HfSn3S8 in R-3m, P substituting for S (next to 3 Sn), 1 in 32 by HSE06 → computed widest gap near the Fermi level 1.107 eV, computed gap between filled and empty levels 1.107 eV, net spin moment of the cell 1 μB, largest spin moment on one atom 0.311 μB
rock-salt MgO (1 1 0) surface, 10.5 Å film by PBEsol+D3(BJ) → computed smallest direct gap 2.087 eV; vs experimental value: bulk MgO (Fm-3m): band gap = 7.8 eV
WC-type WN, P(N) defect, 1 in 18 by PBEsol → lattice constant a 2.878 Å, lattice constant c 2.890 Å, mean distance from the doped site to its 6 nearest neighbours 2.327 Å, change in volume per atom 2.573 %
Cs6O2ICl (11-20) surface in No. 187, 12.2 Å film by PBE → electron affinity 1.16 eV
pyrite-type CdS2 in Pa-3, (001) surface, 6.3 Å film by PBE+rVV10L → ionization energy 5.13 eV
AgCoAs4 (0 1 0) surface in No. 14, 12.0 Å film by PBEsol → work function 4.75 eV
CdI2-type GeI2 in P-3m1, sheet, 3 layers by PBE → computed smallest direct gap 2.098 eV; vs experimental value: bulk GeI2 (P-3m1): band gap = 2.59 eV (optical measurement)
B2 RbI (1 1 0) surface, 15.4 Å film by PBEsol → surface energy 0.14 J/m²
MgTi in No. 221 by EAM (force field) → volume 19.6 Å³ per atom
AgNaO (1 1 0) surface in No. 139, 19.9 Å film by PBEsol → electron affinity 2.59 eV
ZnKF3 fluoroperovskite, Ag(Zn) defect, 1 in 8 by PBE → net spin moment of the cell 1 μB, largest spin moment on one atom 0.460 μB
monoclinic HfO2 (0 1 0) surface, 7.8 Å film by PBE → electron affinity 2.00 eV; vs experimental value: HfO2 (phase not stated): electron affinity = 2.7 eV
Ca2F3Cl in R3m, (11-20) surface, 3.9 Å film by WC (remark: doubtful: it includes the strain energy of another functional's geometry) → surface energy 0.51 J/m²
Zr2CS MAX phase in No. 194, B(C) defect, 1 in 8 by r2SCAN (remark: doubtful: the average over energy may be far from the value at the Fermi level itself, and can even change the other way) → density of states within about 0.4 eV of the Fermi level 0.193 states/eV per atom
Ga2AlIn3Cu6O12 in No. 162 by BLYP (remark: doubtful) → hole mass (harmonic mean over directions) 3.596 m_e
Al2Cl5F in No. 139 by SevenNet-l3i5 (machine-learned potential) → volume 23.2 Å³ per atom
SiO2 in No. 46, N(O) defect (site 3 of 3), 12.5% N by HSE06@PBE → computed widest gap near the Fermi level 3.627 eV, computed gap between filled and empty levels 2.679 eV, net spin moment of the cell 1 μB, largest spin moment on one atom 0.279 μB; vs experimental value: undoped SiO2 (phase not stated): band gap = 9.0 eV (300 K)
rock-salt NaH, Mg(Na) defect, 1 in 16 by PBE (remark: doubtful: it includes the strain energy of another functional's geometry) → substitution energy 1.50 eV
BiScSb2Te6, atomically thin sheet by r2SCAN → computed widest gap near the Fermi level 1.023 eV, computed gap between filled and empty levels 1.023 eV
BeLiAs (1 0 0) surface in No. 129, 7.5 Å film by r²SCAN+D3(BJ) → electron affinity 2.66 eV
AlB2P3 in No. 156, neutral B(P) defect (next to 4 B), 24-atom cell by PBE → mean outward shift of the defect site's first shell of neighbours -0.146 Å, largest shift of a host atom 0.153 Å
Lu2SO2 in No. 46 by MACE-MPA-0+D3(BJ) (machine-learned potential) → shear modulus (Hill average) 55.75 GPa, Young's modulus (Hill average) 146.5 GPa, highest zone-centre vibration of the computed cell 537.8 cm⁻¹, Poisson's ratio (Hill average) 0.314, longitudinal speed of sound in a polycrystal 4.903 km/s, transverse speed of sound in a polycrystal 2.553 km/s
In2O3 (1 0 0) surface in No. 12, 12.9 Å film by LDA → ionization energy 6.75 eV; vs experimental value: In2O3 (Ia-3): ionisation energy = 8.15 eV
V3GeN in Cmcm, B substituting for N, 1 in 6 by LDA → density of states within about 0.4 eV of the Fermi level 0.771 states/eV per atom
CuNi in P4/mmm, (110) surface, 3.5 Å film by PBEsol → surface energy 2.25 J/m²
vacancy-ordered double perovskite SnCs2I6 (1 1 1) surface, 13.3 Å film by PET-MAD-S 1.6 (machine-learned potential) → surface energy 0.07 J/m²
L12 FeNi3 (1 1 1) surface, 10.2 Å film by LDA → density of states within about 0.2 eV of the Fermi level 0.903 states/eV per atom, spin polarisation near the Fermi level -62.54 %, largest spin moment on one atom 2.913 μB
CsCl-type AlRu by PBEsol → formation energy -0.63 eV per atom; vs experimental value: formation enthalpy = -124 kJ/mol (give or take 0.017, by direct synthesis calorimetry)
In7As4Sb3 in No. 1, Ga(In) defect (site 2 of 4), 1 in 14 by AM05 (remark: doubtful: it includes the strain energy of another functional's geometry) → substitution energy -0.03 eV
Al5Co2Rh3 in No. 12 by SevenNet-0 (machine-learned potential) → volume 12.9 Å³ per atom
SnCs2Br2I4 in No. 139, Cl(Br) defect, 1 in 8 by PET-OMat-S (machine-learned potential) → substitution energy -0.42 eV
TaN, slab model of the (11-20) surface, about 7 Å thick, with W for the outermost Ta by HSE06 (remark: doubtful: this k-mesh is coarse for a metal) → work function 4.87 eV